Formula & Symmetry & Case & Method & Calculated VBM–CBM gap [eV] & measured \\
\hline
hafnium ruthenium nitride Hf$_{4}$RuN$_{4}$ & No. 87 & - & DFT-HSE06 & 0.0 & - \\
AuPF$_{6}$ & No. 225 & - & DSH & 7.0 & - \\
Cr3Si-type SnMo$_{3}$ & - & - & DFT-HSE06 & 0.0 & - \\
Ga$_{5}$P$_{3}$As$_{2}$ & No. 5 & +1.12% shear strain between [010] and [001] & DFT-PBEsol & 1.2 & unstrained GaAs0.4P0.6 (alloy, F-43m): band gap = 2.1 eV (300 K) \\